Calculated properties

formula & symmetry & system & theory & remark & result & experiment \\
\hline
ordered In$_{0.5}$Ga$_{0.5}$Sb & P3m1 & - & GGA-PBEsol & doubtful & shear modulus (Hill average) 24.40 GPa; Young's modulus (Hill average) 62.19 GPa; elastic constant C11 80.64 GPa; elastic constant C12 30.94 GPa; elastic constant C13 23.13 GPa; elastic constant C33 98.40 GPa & - \\
WSiGe & P3$_2$12 & uniaxial strain ε = +1.5% along [0001] & MACE-MPA-0 (machine-learned potential) & - & volume 14.3 Å³/atom & - \\
Sc$_4$Co$_7$Ge$_6$ & Im$\bar{3}$m & - & GGA-PBE & - & volume 14.2 Å³/atom & - \\
Al5InSb6 & P31m & - & optB88-vdW & - & hole mass (harmonic mean over directions) 0.190 m_e & - \\
InAl$_2$PAs$_2$ & I$\bar{4}$m2 & under an applied pressure of 2 GPa & PBE+D3 & - & electron effective mass 0.12 m_e & - \\
NbSn2S3Se3 & P3m1 & -4.5% biaxial strain in the (0001) plane & PBE+D3(BJ) & - & strain normal to the (0001) plane 3.116 % & - \\
BN & P-6m2 & -1.5% biaxial strain in the (0001) plane & GLLB-SC & - & computed band gap 7.33 eV & unstrained BN (P-6m2): optical gap = 6.04 eV (deep-UV cryogenic micro-photoluminescence of the exciton) \\
B2 TiPd & Pm$\bar{3}$m & - & EAM (force field) & - & volume 16.8 Å³/atom & volume = 16.08 Å³/atom (diffraction) \\
PbCd3S2Se2 & Cm & - & GGA-PBEsol & - & lattice constant a 15.77 Å; lattice constant b 4.252 Å; lattice constant c 7.454 Å; density 5.579 g/cm³; mean distance to the nearest neighbour 2.607 Å; β of the conventional cell 114.1 ° & - \\
GaAlNAs & R3m & uniaxial strain ε = -1% along [0001] & r²SCAN & - & density of states within about 0.2 eV of the Fermi level 0.114 states/eV per atom & - \\
TaV$_2$CN$_2$ & Amm2 & - & r²SCAN & - & volume 9.6 Å³/atom & - \\
V2GaO4 & Fd-3m & -2% biaxial strain in the (110) plane & LDA & - & density 5.865 g/cm³; mean distance to the nearest neighbour 1.860 Å; shortest distance from O to its first shell of neighbours 1.802 Å; longest distance from O to its first shell of neighbours 2.005 Å; strain normal to the (110) plane 2.564 % & - \\
Na$_2$NbBiO$_6$ & R$\bar{3}$ & - & revPBE & - & formation energy -1.61 eV/atom & - \\
SnSi$_4$C$_3$Ge$_2$ & I$\bar{4}$m2 & - & GGA-PBEsol & - & computed band gap 0.00 eV & - \\
MoReTe4 & - & sheet & r²SCAN & doubtful: it includes the strain energy of another functional's geometry & formation energy -0.07 eV/atom & - \\
ordered MgS$_{0.5}$Te$_{0.5}$ & P3m1 & under biaxial strain of +2% in the (11$\bar{2}$0) plane, other dimensions fixed & GGA-PBEsol & without LO-TO splitting & highest zone-center phonon 325 cm-1 & - \\
NbFeAl & Cm & - & GGA-PBE & - & lattice constant a 8.505 Å; lattice constant b 4.997 Å; lattice constant c 8.165 Å; β of the conventional cell 90.00 ° & - \\
Re$_3$Se$_5$Te & - & freestanding sheet & vdW-DF-cx & - & density of states within about 0.2 eV of the Fermi level 0.381 states/eV per atom & - \\
Co3Ni & P63/mmc & - & GGA-PBEsol & - & computed band gap 0.00 eV & - \\
In2GaAlO6 & R3 & - & GGA-PBE & - & formation energy -1.93 eV/atom & - \\
B2 NiMn & - & under biaxial strain of +2% in the (001) plane, other dimensions fixed & PET-OMat-S (machine-learned potential) & without LO-TO splitting & highest zone-center phonon 226 cm-1 & - \\
ordered MgSe$_{0.25}$Te$_{0.75}$ & P3m1 & - & PET-OMAD-S (machine-learned potential) & - & volume 31.4 Å³/atom & - \\
TiMn2 & P63/mmc & +1.2% biaxial strain in the (0001) plane & GGA-PBE & - & magnetic moment 0.29 μB/atom & - \\
A15 Mo$_3$Os & Pm$\bar{3}$n & under biaxial strain of +2.4% in the (001) plane, other dimensions fixed & PET-OMat-S (machine-learned potential) & - & lowest optical phonon at the zone centre (negative if imaginary) 98.42 cm⁻¹ & - \\